Relaxed structures from a DFT study of interstitial Mn in SiC (F-43m)

They can include metastable forms and reference structures, such as a clean host or a free molecule. Learned potentials proposed many of the starting structures, and made any amorphous part.

A periodic cell (C36MnSi36, charge -1), relaxed in r2SCAN with forces of up to 0.18 eV/Å left:
73
Lattice="0 -4.3567 8.7134 8.7134 0 4.3567 -4.3567 8.7134 0" pbc="T T T"
Si -0.007 0.022 0.028
C 1.096 1.098 1.098
C -1.083 3.255 1.102
Si 2.185 0.005 2.177
Si 0.004 2.176 2.186
Si -2.171 4.349 2.181
Si 0.025 6.538 2.183
C 1.086 -1.081 3.256
C -1.094 1.086 3.261
C 3.274 1.09 3.266
C 1.101 3.261 3.253
C 3.256 5.441 3.261
C -1.079 5.451 3.254
C 1.103 7.629 3.273
Si 2.182 2.178 4.347
Si 0.022 4.355 4.336
Si -2.175 6.547 4.335
Si -0.011 0.005 4.358
Si 4.361 0.001 4.354
Si 6.532 2.183 4.367
Si 4.366 4.369 4.35
Si 2.188 6.543 4.354
C 3.274 -1.098 5.434
C 1.105 1.068 5.427
C 5.442 1.087 5.449
C -0.981 3.304 5.427
C 3.262 3.271 5.435
C 1.1 5.448 5.428
C -3.288 5.484 5.416
C 3.263 7.627 5.448
C 5.437 5.423 5.474
Si -0.007 -2.169 6.538
Si 2.173 -0.019 6.524
Si 6.528 -0.004 6.535
Si 0.082 2.165 6.537
Si 4.343 2.177 6.525
Mn -2.283 2.251 6.54
Si 2.181 4.364 6.527
Si -2.182 4.47 6.486
Si 0.011 6.527 6.515
Si 4.354 6.537 6.537
C 1.094 -1.106 7.627
C 5.445 -1.108 7.6
C 3.249 1.079 7.603
C 1.102 3.278 7.63
C 5.432 3.271 7.607
C 3.268 5.442 7.624
C -1.074 5.469 7.622
C -1.009 1.05 7.684
C -3.213 3.341 7.787
Si 2.179 -2.187 8.714
Si 6.533 -2.177 8.706
Si 0.011 -0.009 8.724
Si 4.338 -0.038 8.674
Si 2.169 2.17 8.707
Si 6.488 2.168 8.664
Si 0.003 4.362 8.71
Si 4.364 4.351 8.719
Si -2.161 2.161 8.827
C 5.383 0.978 9.706
C 5.447 -3.259 9.799
C 3.26 -1.104 9.795
C 7.622 -1.091 9.797
C 1.104 1.081 9.811
C -1.052 3.278 9.831
C 3.24 3.279 9.791
Si 4.274 2.103 10.78
Si 4.356 -2.176 10.886
Si 2.183 -0.014 10.883
Si 6.524 -0.038 10.894
Si 2.173 4.371 10.893
C 7.615 -3.258 11.987
C 5.438 -1.097 11.991

A periodic cell (C36MnSi36, atomic moments summing to 0.8 μB), relaxed in r2SCAN with forces of up to 0.16 eV/Å left:
73
Lattice="0 -4.3567 8.7134 8.7134 0 4.3567 -4.3567 8.7134 0" pbc="T T T"
Si -0.019 0.048 0.048
C 1.099 1.108 1.104
C -1.086 3.259 1.097
Si 2.185 0.013 2.184
Si 0.005 2.183 2.187
Si -2.172 4.344 2.191
Si 0.028 6.535 2.189
C 1.09 -1.078 3.256
C -1.083 1.082 3.255
C 3.275 1.09 3.27
C 1.099 3.259 3.255
C -1.079 5.449 3.258
C 3.241 5.423 3.266
C 1.105 7.627 3.273
Si 2.185 2.18 4.349
Si 0.026 4.36 4.334
Si -2.173 6.551 4.332
Si -0.007 0.001 4.355
Si 4.364 0.002 4.355
Si 6.531 2.18 4.367
Si 4.363 4.364 4.355
Si 2.189 6.543 4.354
C 3.274 -1.094 5.433
C 1.097 1.076 5.428
C 5.445 1.087 5.449
C -1.018 3.296 5.399
C 3.266 3.269 5.44
C 1.103 5.447 5.43
C -3.277 5.478 5.415
C 5.439 5.423 5.481
C 3.269 7.626 5.45
Si -0.001 -2.174 6.533
Si 2.175 -0.015 6.521
Si 6.53 -0.003 6.536
Si 0.064 2.176 6.527
Si 4.348 2.175 6.528
Si 2.185 4.364 6.527
Si -2.126 4.497 6.47
Si 0.019 6.537 6.512
Si 4.355 6.538 6.544
Mn -2.366 2.295 6.638
C 1.097 -1.107 7.621
C 5.45 -1.105 7.603
C 3.252 1.078 7.603
C 1.091 3.276 7.618
C 5.436 3.265 7.619
C 3.269 5.444 7.623
C -1.059 5.481 7.625
C -1.02 1.047 7.655
C -3.221 3.389 7.77
Si 2.183 -2.182 8.713
Si 6.533 -2.183 8.706
Si 0.016 -0.021 8.716
Si 4.34 -0.039 8.67
Si 2.161 2.168 8.693
Si 6.516 2.168 8.656
Si 0.004 4.361 8.71
Si 4.36 4.353 8.713
Si -2.127 2.131 8.857
C 5.414 0.984 9.699
C 5.449 -3.266 9.803
C 3.264 -1.102 9.795
C 7.626 -1.096 9.797
C 1.096 1.08 9.801
C -1.054 3.281 9.841
C 3.236 3.269 9.777
Si 4.221 2.052 10.758
Si 4.355 -2.181 10.887
Si 6.518 -0.055 10.887
Si 2.171 -0.024 10.881
Si 2.178 4.361 10.893
C 7.619 -3.26 11.982
C 5.438 -1.097 11.989

A periodic cell (C36MnSi36, net moment 1 μB), relaxed in HSE06 with forces of up to 0.15 eV/Å left:
73
Lattice="0 -4.3567 8.7134 8.7134 0 4.3567 -4.3567 8.7134 0" pbc="T T T"
Si -0.013 0.041 0.045
C 1.102 1.105 1.1
C -1.082 3.255 1.094
Si 2.185 0.012 2.187
Si 0.007 2.178 2.183
Si -2.167 4.342 2.186
Si 2.167 4.333 2.17
Si 0.023 6.533 2.191
C 1.09 -1.082 3.256
C -1.081 1.078 3.253
C 3.275 1.093 3.269
C 1.094 3.257 3.257
C -1.081 5.445 3.259
C 3.234 5.422 3.268
C 1.102 7.626 3.274
Si 2.185 2.181 4.35
Si 0.02 4.355 4.337
Si 4.362 4.363 4.349
Si -2.17 6.551 4.332
Si 0 0.003 4.353
Si 4.361 0.002 4.353
Si 6.538 2.176 4.36
Si 2.179 6.537 4.357
C 3.274 -1.092 5.434
C 1.1 1.077 5.429
C 5.448 1.086 5.443
C -1.028 3.293 5.408
C 3.268 3.271 5.439
C 1.095 5.441 5.434
C -3.28 5.483 5.414
C 3.27 7.62 5.445
C 5.434 5.419 5.482
Si -0.002 -2.169 6.536
Si 2.179 -0.011 6.524
Si 6.534 -0.005 6.529
Si 0.069 2.176 6.531
Si 4.347 2.171 6.523
Si 2.185 4.363 6.527
Si -2.126 4.506 6.476
Si 0.021 6.542 6.515
Si 4.353 6.535 6.544
Mn -2.366 2.298 6.638
C 1.1 -1.102 7.621
C 5.452 -1.101 7.602
C 3.256 1.08 7.606
C 1.094 3.281 7.623
C 5.431 3.268 7.611
C 3.268 5.441 7.626
C -1.057 5.486 7.628
C -1.024 1.051 7.653
C -3.218 3.379 7.761
Si 6.517 2.168 8.642
Si 2.187 -2.175 8.717
Si 6.534 -2.179 8.706
Si 0.012 -0.019 8.713
Si 4.347 -0.033 8.674
Si 2.16 2.165 8.694
Si 0.001 4.362 8.712
Si 4.36 4.35 8.715
Si -2.129 2.13 8.861
C 5.42 0.993 9.705
C 5.45 -3.264 9.799
C 3.267 -1.094 9.796
C 7.629 -1.093 9.793
C 1.093 1.079 9.802
C -1.055 3.281 9.843
C 3.231 3.27 9.777
Si 4.217 2.056 10.767
Si 4.355 -2.181 10.884
Si 6.521 -0.057 10.89
Si 2.173 4.362 10.893
C 7.626 -3.267 11.979
C 5.438 -1.102 11.99

A periodic cell (C36MnSi36, net moment 3 μB), relaxed in HSE06 with forces of up to 0.18 eV/Å left:
73
Lattice="0 -4.3567 8.7134 8.7134 0 4.3567 -4.3567 8.7134 0" pbc="T T T"
C 1.095 1.089 1.089
C -1.082 3.253 1.105
Si 2.182 0.011 2.182
Si 0.01 2.172 2.177
Si 2.18 4.342 2.181
Si -2.168 4.356 2.178
Si 0.023 6.534 2.183
C -1.075 1.065 3.238
C 1.089 -1.079 3.257
C 3.27 1.088 3.268
C 1.094 3.258 3.26
C 3.241 5.428 3.287
C -1.08 5.451 3.257
C 1.099 7.629 3.271
Si 2.185 2.179 4.348
Si 0.025 4.37 4.337
Si -2.174 6.549 4.334
Si -0.006 0.002 4.358
Si 4.36 0.001 4.354
Si 8.695 0.02 4.374
Si 6.535 2.178 4.369
Si 4.363 4.363 4.355
Si 2.178 6.54 4.364
C 3.273 -1.096 5.436
C 1.109 1.072 5.429
C 5.443 1.085 5.448
C -1.058 3.32 5.388
C 3.264 3.27 5.436
C 1.096 5.449 5.442
C -3.285 5.48 5.415
C 3.266 7.621 5.447
C 5.438 5.436 5.466
Si -0.006 -2.173 6.538
Si 2.183 -0.016 6.53
Si 6.529 -0.01 6.527
Mn -2.202 2.214 6.542
Si 4.342 2.175 6.523
Si 2.186 4.363 6.528
Si -2.163 4.513 6.515
Si 0.014 6.541 6.523
Si 4.353 6.54 6.541
Si 0.092 2.146 6.554
C 1.103 -1.109 7.625
C 5.446 -1.094 7.614
C 3.259 1.08 7.61
C -3.307 3.321 7.648
C 1.103 3.277 7.626
C 5.426 3.28 7.596
C 3.266 5.448 7.618
C -1.062 5.476 7.637
C -1.009 1.012 7.694
Si 6.532 2.169 8.583
Si 2.184 -2.182 8.721
Si 6.529 -2.184 8.704
Si 0.029 -0.03 8.735
Si 4.34 -0.021 8.696
Si 2.175 2.168 8.704
Si 0.004 4.358 8.707
Si 4.352 4.363 8.705
Si -2.134 2.146 8.828
C 5.442 -3.263 9.801
C 3.263 -1.098 9.803
C 7.626 -1.103 9.788
C 5.367 1.05 9.751
C 1.109 1.08 9.814
C -1.065 3.283 9.826
C 3.237 3.29 9.781
Si 4.351 -2.182 10.889
Si 6.554 -0.079 10.91
Si 4.216 2.15 10.859
Si 2.171 4.373 10.892
C 7.619 -3.26 11.983
C 5.436 -1.105 11.992

A periodic cell (C36MnSi36, charge -1), relaxed in HSE06:
73
Lattice="0 -4.3567 8.7134 8.7134 0 4.3567 -4.3567 8.7134 0" pbc="T T T"
Si -0.003 0.016 0.023
C 1.091 1.1 1.095
C -1.082 3.256 1.098
Si 2.182 0.009 2.175
Si 0.002 2.177 2.185
Si -2.17 4.347 2.181
Si 0.023 6.534 2.184
C 1.088 -1.079 3.257
C -1.093 1.084 3.259
C 3.271 1.092 3.266
C 1.099 3.262 3.253
C -1.081 5.449 3.257
C 3.255 5.441 3.263
C 1.098 7.63 3.273
Si 2.182 2.182 4.349
Si 0.018 4.351 4.341
Si 4.366 4.369 4.348
Si -2.176 6.545 4.336
Si -0.011 0.006 4.358
Si 4.358 0.002 4.355
Si 6.535 2.182 4.363
Si 2.186 6.544 4.353
C 3.271 -1.097 5.434
C 1.105 1.068 5.426
C 5.443 1.087 5.446
C -0.987 3.3 5.431
C 3.266 3.271 5.437
C 1.101 5.445 5.426
C -3.289 5.482 5.419
C 3.265 7.625 5.448
C 5.438 5.424 5.473
Si -0.007 -2.169 6.54
Si 2.174 -0.016 6.525
Si 6.527 -0.004 6.533
Mn -2.284 2.249 6.55
Si 0.082 2.167 6.535
Si 4.347 2.175 6.526
Si 2.183 4.364 6.528
Si -2.178 4.465 6.488
Si 0.012 6.527 6.512
Si 4.356 6.537 6.538
C 1.095 -1.103 7.627
C 5.444 -1.109 7.598
C 3.251 1.078 7.604
C 1.105 3.279 7.63
C 5.433 3.272 7.608
C 3.267 5.446 7.625
C -1.072 5.474 7.62
C -1.013 1.056 7.679
C -3.206 3.336 7.78
Si 2.18 -2.186 8.714
Si 6.529 -2.178 8.708
Si 0.009 -0.006 8.721
Si 4.343 -0.035 8.677
Si 2.17 2.169 8.707
Si 6.492 2.169 8.668
Si -0.001 4.36 8.705
Si 4.363 4.351 8.719
Si -2.157 2.162 8.83
C 5.387 0.982 9.709
C 5.443 -3.263 9.799
C 3.26 -1.101 9.793
C 7.623 -1.094 9.795
C 1.103 1.08 9.81
C -1.05 3.281 9.838
C 3.238 3.281 9.789
Si 4.275 2.105 10.781
Si 4.354 -2.175 10.884
Si 2.184 -0.013 10.884
Si 6.523 -0.04 10.891
Si 2.172 4.368 10.894
C 7.617 -3.262 11.985
C 5.437 -1.099 11.991

A periodic cell (C36MnSi36, charge -1, net moment 2 μB), relaxed in HSE06 with forces of up to 0.16 eV/Å left:
73
Lattice="0 -4.3567 8.7134 8.7134 0 4.3567 -4.3567 8.7134 0" pbc="T T T"
C 1.091 1.089 1.091
C -1.082 3.257 1.103
Si 2.179 0.01 2.184
Si 0.005 2.174 2.183
Si -2.17 4.35 2.187
Si 0.022 6.537 2.183
C 1.087 -1.081 3.261
C -1.083 1.074 3.251
C 3.27 1.089 3.269
C 1.101 3.259 3.253
C 3.249 5.431 3.277
C -1.08 5.457 3.254
C 1.101 7.63 3.27
Si 0.023 4.364 4.331
Si -2.174 6.547 4.337
Si -0.011 0.006 4.36
Si 4.361 0.001 4.355
Si 8.7 0.016 4.37
Si 2.182 2.181 4.351
Si 6.536 2.181 4.367
Si 4.364 4.364 4.352
Si 2.184 6.542 4.36
C 3.271 -1.093 5.434
C 1.102 1.076 5.43
C 5.444 1.087 5.449
C -1.026 3.314 5.372
C 3.265 3.27 5.44
C -3.281 5.476 5.42
C 1.1 5.451 5.432
C 3.268 7.622 5.448
C 5.437 5.431 5.474
Si -0.004 -2.171 6.536
Si 2.174 -0.012 6.527
Si 6.529 -0.007 6.535
Si 0.081 2.183 6.541
Si 4.344 2.176 6.53
Si 2.184 4.367 6.529
Si -2.151 4.481 6.503
Si 0.014 6.537 6.516
Si 4.353 6.538 6.545
Mn -2.208 2.22 6.576
C 1.099 -1.108 7.624
C 5.442 -1.103 7.607
C 3.25 1.08 7.606
C 1.105 3.285 7.631
C 5.427 3.275 7.611
C 3.266 5.448 7.624
C -1.064 5.474 7.629
C -1.012 1.02 7.679
C -3.3 3.32 7.665
Si 6.521 2.174 8.64
Si 2.181 -2.184 8.717
Si 6.528 -2.18 8.707
Si 0.019 -0.021 8.722
Si 4.344 -0.021 8.687
Si 2.174 2.171 8.706
Si -0.001 4.358 8.705
Si 4.358 4.355 8.715
Si -2.14 2.149 8.834
C 5.382 1.011 9.72
C 5.44 -3.263 9.801
C 3.259 -1.101 9.795
C 7.625 -1.1 9.791
C 1.104 1.083 9.81
C -1.064 3.285 9.831
C 3.245 3.281 9.789
Si 4.263 2.138 10.847
Si 4.349 -2.179 10.888
Si 6.517 -0.069 10.888
Si 2.183 -0.012 10.887
Si 2.174 4.369 10.891
C 7.619 -3.259 11.982
C 5.431 -1.108 11.995

A periodic cell (C36MnSi36, net moment 1 μB), relaxed in DD-RSH-CAM with forces of up to 0.30 eV/Å left:
73
Lattice="0 -4.3567 8.7134 8.7134 0 4.3567 -4.3567 8.7134 0" pbc="T T T"
C 1.092 1.086 1.088
C -1.083 3.252 1.104
Si 2.181 0.013 2.183
Si 0.009 2.17 2.177
Si 2.18 4.343 2.179
Si -2.17 4.353 2.179
Si 0.021 6.533 2.185
C -1.078 1.065 3.237
C 1.088 -1.08 3.258
C 3.272 1.09 3.267
C 1.091 3.258 3.262
C -1.084 5.447 3.257
C 3.242 5.429 3.284
C 1.1 7.627 3.271
Si 2.188 2.18 4.346
Si 0.021 4.369 4.336
Si -2.174 6.548 4.335
Si -0.006 0.007 4.357
Si 4.359 0.001 4.353
Si 8.694 0.018 4.374
Si 6.537 2.176 4.365
Si 4.364 4.363 4.352
Si 2.177 6.538 4.363
C 3.273 -1.096 5.435
C 1.11 1.074 5.428
C 5.445 1.085 5.444
C -1.059 3.319 5.399
C 3.264 3.272 5.436
C 1.093 5.444 5.443
C -3.289 5.482 5.414
C 3.267 7.619 5.445
C 5.436 5.433 5.47
Si -0.006 -2.169 6.537
Si 2.185 -0.015 6.527
Si 6.53 -0.011 6.523
Mn -2.196 2.227 6.547
Si 4.341 2.172 6.518
Si 2.187 4.365 6.528
Si -2.167 4.52 6.519
Si 0.013 6.54 6.521
Si 4.352 6.54 6.541
Si 0.109 2.146 6.558
C 1.103 -1.106 7.624
C 5.447 -1.094 7.612
C 3.257 1.082 7.608
C 1.107 3.278 7.63
C 5.425 3.277 7.597
C 3.265 5.448 7.617
C -1.061 5.479 7.641
C -1.009 1.022 7.698
C -3.301 3.321 7.657
Si 6.506 2.149 8.588
Si 2.182 -2.182 8.722
Si 6.531 -2.182 8.704
Si 0.03 -0.031 8.738
Si 4.337 -0.026 8.691
Si 2.177 2.166 8.708
Si 0.005 4.362 8.712
Si 4.352 4.364 8.704
Si -2.13 2.14 8.844
C 5.37 1.042 9.738
C 5.446 -3.261 9.8
C 3.263 -1.097 9.804
C 7.625 -1.095 9.789
C 1.107 1.081 9.815
C -1.063 3.284 9.831
C 3.241 3.288 9.782
Si 4.225 2.141 10.846
Si 4.353 -2.183 10.887
Si 6.542 -0.067 10.901
Si 2.172 4.372 10.892
C 7.622 -3.26 11.98
C 5.44 -1.1 11.989

A periodic cell (C36MnSi36, net moment 3 μB), relaxed in DD-RSH-CAM with forces of up to 0.15 eV/Å left:
73
Lattice="0 -4.3567 8.7134 8.7134 0 4.3567 -4.3567 8.7134 0" pbc="T T T"
C 1.097 1.091 1.09
C -1.087 3.256 1.1
Si 2.181 0.015 2.191
Si 0.01 2.175 2.173
Si 2.18 4.344 2.181
Si -2.165 4.358 2.18
Si 0.019 6.538 2.185
C -1.072 1.061 3.23
C 1.089 -1.082 3.262
C 3.27 1.089 3.268
C 1.093 3.259 3.259
C 3.236 5.426 3.291
C -1.082 5.455 3.256
C 1.098 7.628 3.27
Si 2.192 2.182 4.343
Si 0.024 4.381 4.327
Si -2.17 6.548 4.338
Si -0.007 0.001 4.355
Si 4.358 0.002 4.353
Si 8.688 0.025 4.375
Si 6.538 2.173 4.367
Si 4.357 4.362 4.355
Si 2.175 6.543 4.369
C 3.275 -1.095 5.438
C 1.116 1.071 5.428
C 5.445 1.085 5.448
C -1.05 3.323 5.378
C 3.267 3.269 5.435
C 1.096 5.448 5.446
C -3.281 5.472 5.421
C 3.265 7.62 5.447
C 5.435 5.438 5.469
Si -0.005 -2.18 6.54
Si 2.192 -0.016 6.532
Si 6.531 -0.014 6.524
Mn -2.185 2.188 6.532
Si 0.124 2.164 6.538
Si 4.341 2.175 6.519
Si 2.194 4.365 6.527
Si -2.161 4.516 6.53
Si 0.011 6.54 6.525
Si 4.348 6.543 6.546
C 1.102 -1.104 7.622
C 5.446 -1.093 7.617
C 3.264 1.083 7.613
C 1.113 3.276 7.626
C 5.424 3.278 7.595
C 3.266 5.447 7.617
C -1.063 5.477 7.639
C -1.032 1.022 7.682
C -3.331 3.317 7.652
Si 6.547 2.172 8.553
Si 2.185 -2.179 8.722
Si 6.529 -2.192 8.699
Si 0.029 -0.033 8.74
Si 4.331 -0.022 8.691
Si 2.182 2.171 8.705
Si -0.001 4.356 8.704
Si 4.348 4.364 8.703
Si -2.144 2.168 8.856
C 5.438 -3.266 9.797
C 3.263 -1.094 9.805
C 7.632 -1.118 9.78
C 1.105 1.086 9.811
C 5.384 1.053 9.76
C -1.065 3.29 9.832
C 3.235 3.292 9.78
Si 4.345 -2.189 10.887
Si 6.561 -0.138 10.906
Si 4.184 2.178 10.891
Si 2.169 4.376 10.893
C 7.618 -3.26 11.981
C 5.428 -1.114 11.993

A periodic cell (C36MnSi36, charge -1), relaxed in DD-RSH-CAM with forces of up to 0.20 eV/Å left:
73
Lattice="0 -4.3567 8.7134 8.7134 0 4.3567 -4.3567 8.7134 0" pbc="T T T"
Si 0.002 0.013 0.024
C 1.091 1.1 1.094
C -1.084 3.257 1.093
Si 2.181 0.011 2.175
Si 0.001 2.178 2.181
Si -2.172 4.346 2.178
Si 0.021 6.535 2.186
C 1.088 -1.08 3.256
C -1.092 1.084 3.256
C 3.272 1.093 3.265
C 1.093 3.263 3.253
C -1.084 5.446 3.257
C 3.255 5.44 3.26
C 1.098 7.628 3.274
Si 2.181 2.183 4.347
Si 0.014 4.353 4.345
Si 4.365 4.368 4.348
Si -2.176 6.545 4.338
Si -0.011 0.005 4.356
Si 4.357 0.001 4.355
Si 6.536 2.178 4.362
Si 2.186 6.541 4.354
C 3.272 -1.098 5.435
C 1.108 1.066 5.422
C 5.443 1.085 5.445
C -0.994 3.298 5.434
C 3.265 3.27 5.436
C 1.1 5.444 5.428
C -3.288 5.482 5.42
C 3.267 7.623 5.446
C 5.433 5.421 5.475
Si -0.005 -2.17 6.539
Si 2.175 -0.015 6.524
Si 6.529 -0.006 6.53
Si 0.088 2.165 6.528
Si 4.347 2.174 6.523
Si 2.183 4.364 6.528
Si -2.179 4.469 6.493
Si 0.014 6.529 6.513
Si 4.354 6.536 6.54
Mn -2.274 2.244 6.553
C 1.091 -1.098 7.627
C 5.446 -1.107 7.599
C 3.253 1.079 7.606
C 1.103 3.278 7.63
C 5.433 3.27 7.606
C 3.269 5.443 7.627
C -1.071 5.478 7.622
C -1.022 1.068 7.675
C -3.205 3.332 7.777
Si 2.179 -2.183 8.715
Si 6.53 -2.179 8.709
Si 0.004 0 8.719
Si 4.345 -0.034 8.679
Si 2.17 2.17 8.708
Si 6.493 2.168 8.666
Si 4.366 4.347 8.722
Si 0 4.362 8.708
Si -2.163 2.166 8.844
C 5.39 0.984 9.71
C 5.445 -3.262 9.801
C 3.259 -1.098 9.794
C 7.626 -1.095 9.795
C 1.099 1.082 9.807
C -1.049 3.284 9.84
C 3.239 3.278 9.791
Si 4.284 2.112 10.788
Si 4.355 -2.174 10.883
Si 2.179 -0.011 10.883
Si 6.521 -0.044 10.885
Si 2.172 4.366 10.894
C 7.621 -3.266 11.985
C 5.439 -1.1 11.991

A periodic cell (C36MnSi36, charge -1, net moment 2 μB), relaxed in DD-RSH-CAM:
73
Lattice="0 -4.3567 8.7134 8.7134 0 4.3567 -4.3567 8.7134 0" pbc="T T T"
C 1.096 1.094 1.091
C -1.085 3.259 1.097
Si 2.178 0.011 2.185
Si 0.01 2.178 2.175
Si -2.171 4.357 2.176
Si 0.019 6.538 2.182
C -1.074 1.066 3.235
C 1.089 -1.082 3.262
C 3.27 1.085 3.266
C 1.096 3.26 3.257
C 3.24 5.43 3.284
C -1.083 5.452 3.255
C 1.098 7.627 3.27
Si 2.189 2.18 4.343
Si 0.024 4.374 4.331
Si -2.174 6.545 4.339
Si -0.006 0 4.356
Si 4.36 -0.001 4.354
Si 8.696 0.021 4.379
Si 6.534 2.176 4.37
Si 4.36 4.362 4.354
Si 2.176 6.544 4.367
C 3.273 -1.098 5.435
C 1.118 1.067 5.423
C 5.442 1.083 5.448
C -1.034 3.309 5.387
C 3.263 3.268 5.435
C 1.096 5.448 5.442
C -3.283 5.474 5.42
C 3.265 7.621 5.45
C 5.431 5.434 5.47
Si -0.001 -2.177 6.54
Si 2.185 -0.019 6.528
Si 6.527 -0.012 6.528
Mn -2.178 2.185 6.535
Si 0.139 2.174 6.534
Si 4.342 2.175 6.521
Si 2.193 4.369 6.528
Si -2.175 4.504 6.528
Si 0.013 6.54 6.522
Si 4.35 6.541 6.546
C 1.098 -1.102 7.624
C 5.444 -1.096 7.615
C 3.258 1.081 7.61
C 1.12 3.285 7.633
C 5.422 3.281 7.593
C 3.267 5.448 7.623
C -1.063 5.475 7.637
C -1.029 1.032 7.674
C -3.315 3.317 7.674
Si 6.527 2.175 8.571
Si 2.181 -2.178 8.719
Si 6.528 -2.186 8.703
Si 0.022 -0.022 8.73
Si 4.338 -0.021 8.691
Si 2.182 2.172 8.708
Si 0.004 4.359 8.706
Si 4.356 4.358 8.711
Si -2.167 2.18 8.854
C 5.387 1.035 9.748
C 5.441 -3.263 9.8
C 3.262 -1.095 9.801
C 7.635 -1.117 9.783
C 1.102 1.086 9.806
C -1.061 3.29 9.831
C 3.239 3.289 9.787
Si 4.346 -2.186 10.886
Si 6.53 -0.135 10.892
Si 2.18 -0.01 10.888
Si 4.222 2.179 10.885
Si 2.17 4.374 10.894
C 7.618 -3.259 11.985
C 5.423 -1.12 12
